Calculated properties

Compound & Space group & Functional & Formation energy [eV/atom] & experiment \\
\hline
orthorhombic AgSbSe & Pnma, #62 & r2SCAN meta-GGA & -0.13 & - \\
tetragonal InNi$_2$Dy$_2$ & P4/mbm, #127 & r2SCAN+rVV10 & -0.55 & - \\
orthorhombic Mg$_2$GeSiN$_4$ & Pmn2$_1$, #31 & r2SCANh & -1.01 & - \\
tetragonal HgPt$_5$P & P4/mmm, #123 & r2SCAN meta-GGA & -0.25 & - \\
Cu2MoO5 & C2/m & r2SCAN+rVV10 & -1.42 & - \\
rhombohedral Fe$_2$Ba$_3$O$_6$ & R$\bar{3}$, #148 & r2SCAN meta-GGA & -2.41 & - \\
orthorhombic WZr$_3$N$_6$ & Iba2, #45 & r2SCAN+rVV10 & -1.45 & - \\
BaAgSeF & P4/nmm & HSE06+D3 & -2.28 & - \\
cubic ErTb$_6$Te$_8$ & Fm$\bar{3}$m, #225 & r2SCAN meta-GGA & -1.63 & - \\
tetragonal HgAg$_2$I$_4$ & P$\bar{4}$2m, #111 & r2SCAN+rVV10 & -0.29 & - \\
orthorhombic TaLaO$_4$ & - & r2SCAN meta-GGA & -3.53 & - \\
tetragonal Ga$_5$CoSc & P4/mmm, #123 & r2SCAN meta-GGA & -0.44 & - \\
hexagonal Co$_2$AsTe$_2$ & P6$_3$/mmc, #194 & r2SCAN+rVV10 & -0.17 & - \\
trigonal Ta$_6$CN & P$\bar{3}$1c, #163 & r2SCAN meta-GGA & -0.55 & - \\
Sc2HfTiSn2 & P-4m2 & r2SCAN meta-GGA & -0.57 & - \\
cubic InAu$_4$La & F$\bar{4}$3m, #216 & r2SCAN meta-GGA & -0.52 & - \\
orthorhombic Sn$_4$Pd & Ccce, #68 & r2SCAN+rVV10 & -0.19 & formation enthalpy -135 kJ/mol \\
TaNi2Te2 & Pnma & r2SCAN+rVV10 & -0.38 & - \\
tetragonal InSe & I4/mmm, #139 & r2SCAN+rVV10 & -0.61 & InSe (phase not stated): formation enthalpy -28.2 kcal/mol (298 K, combustion calorimetry) \\
monoclinic dysprosium nickel boride (DyNi₂B₂) & C2/c, #15 & r2SCAN meta-GGA & -0.61 & - \\
La2Zn2O5 & Pnma & HSE06 hybrid DFT & -2.57 & - \\
tetragonal Bi$_2$PdNiSr & P4/nmm, #129 & r2SCAN+rVV10 & -0.49 & - \\
hexagonal MgK$_6$O$_4$ & P6$_3$mc, #186 & r2SCAN+rVV10 & -1.56 & - \\
NaAlTi3O8 & Cm & r2SCAN meta-GGA & -3.19 & - \\
Ca3V2O8 & C2/m & HSE06 hybrid DFT & -2.91 & Ca3V2O8 (R3c): formation enthalpy -3782.5 kJ/mol (298 K) \\
defect chalcopyrite Ga$_2$CdS$_4$ & - & HSE06 hybrid DFT & -0.82 & - \\
orthorhombic InMg$_2$N & Cmcm, #63 & HSE06 hybrid DFT & -0.45 & - \\
monoclinic Dy$_2$BC & C2/m, #12 & r2SCAN meta-GGA & -0.55 & - \\
tetragonal IrNdSi$_3$ & I4mm, #107 & r2SCAN meta-GGA & -0.86 & - \\
tetragonal InNaSe$_2$ & I$\bar{4}$2d, #122 & r2SCAN meta-GGA & -1.00 & - \\
CuAu-ordered Ga2AsP & P-4m2 & HSE06 hybrid DFT & -0.48 & - \\
monoclinic Zr$_4$GeSi$_3$ & P2$_1$/m, #11 & r2SCAN meta-GGA & -0.95 & - \\